Mg2 Se1 Te3 Zn2 (P-4m2) / G0W0+BSE / reflectance at 589 nm: 21.31 % / refractive index at 589 nm: 2.715
B2 Ni3 Y1 (P6/mmm), using the YRh3B2 cell parameters / PBEsol / net magnetic moment: 0.00 μB per atom
Cl6 Ga1 Sb1 (R-3) / optB88-vdW / calculated smallest direct gap: 2.192 eV
Ag4 Co1 Ni2 Pt1 (I4mm) / LDA / net magnetic moment: 0.30 μB per atom
Ag3 Bi1 Na1 Rb2 Sb1 (R3m) / PBEsol (remark: doubtful) / mean electronic relative permittivity: 9.436 / long-wavelength refractive index (mean over directions): 3.072
Mg2V2O7 (P-1) / HSE06 / calculated band gap: 4.57 eV
Bi1 Ca2 Se6 Ti1 (R-3) / PET-OMat-S (machine-learned potential) / elastic constant C44: 16.29 GPa / Poisson's ratio (Hill average): 0.355 / longitudinal speed of sound in a polycrystal: 3.623 km/s / transverse speed of sound in a polycrystal: 1.716 km/s / elastic Debye temperature: 189.7 K
3R-tantalum diselenide / HSE06+D3(BJ) / calculated band gap: 0.00 eV [measured: band gap 0 eV (a metal, no gap)]